[r2SCAN+U] ErMnO3 in Pnma (remark: without LO-TO splitting): maximum zone-center phonon frequency (no LO-TO splitting) = 626 cm⁻¹ [measured: ErMnO3 (P63cm): highest zone-centre phonon 683 cm⁻¹ (polycrystal, 300 K, Raman)]
[DFT-r2SCAN] AgMnSnSe4 in Imma, at 300 K: upper cut-off frequency enclosing 50% of the integrated spectral thermal conductivity κ(ω) = 27 cm⁻¹, upper cut-off frequency enclosing 90% of the integrated spectral thermal conductivity κ(ω) = 78 cm⁻¹